{"compound": "Cu7Ag", "space_group": "Cmmm, no. 65", "system": "neutral Ag on the Cu site (site 2 of 3), 32-atom cell", "method": "AM05", "density of states within about 0.4 eV of the Fermi energy [states/eV per atom]": 0.290}
{"compound": "MgCr2O4 (magnesium chromite)", "space_group": "Cmcm, no. 63", "system": "neutral O vacancy (next to 3 Cr and 2 Mg), 42-atom cell", "method": "HSE12s", "remark": "not the ground state", "theoretical largest energy gap near the Fermi level [eV]": 1.889, "theoretical gap between the highest occupied and lowest unoccupied levels [eV]": 1.889, "net spin magnetization integrated over the cell [Bohr magnetons]": 36, "largest on-site spin moment [Bohr magnetons]": 2.929, "experimental value": "MgCr2O4 (Fd-3m): band gap 2.98 eV (nanostructure)"}
{"compound": "Ag2CO3 (silver(I) carbonate)", "space_group": "P2_1/m, no. 11", "system": "Pt at the Ag position, 1 in 12", "method": "PBEsol", "net spin magnetization integrated over the cell [Bohr magnetons]": 0.998, "largest on-site spin moment [Bohr magnetons]": 0.289}
{"compound": "VNb3Se8", "space_group": "Imm2, no. 44", "method": "rVV10", "avg. distance from V to its 6 NNs [Å]": 2.569}
{"compound": "RuSbS", "space_group": "P21", "method": "GW (G₀W₀@PBE)", "theoretical Eg [eV]": 1.35}
{"compound": "Al2Se3 (aluminium selenide)", "system": "(110) surface slab, about 7 Å thick", "method": "PBEsol", "lattice constant a [Å]": 5.570, "b-axis lattice constant [Å]": 12.15, "mean nearest-neighbour distance [Å]": 2.326, "thickness d from the bottommost to the topmost atom [Å]": 6.316}
{"compound": "GdSi (gadolinium monosilicide)", "system": "(010) surface slab, about 8 Å thick", "method": "PBEsol", "lattice constant a [Å]": 5.692, "b-axis lattice constant [Å]": 7.890, "mean nearest-neighbour distance [Å]": 2.680, "thickness d from the bottommost to the topmost atom [Å]": 5.867}
{"compound": "Ba5Ag", "space_group": "P4/mmm", "system": "Mg substituting for Ag, 1 in 4", "method": "vdW-DF-C09", "density of states within about 0.4 eV of the Fermi energy [states/eV per atom]": 1.133}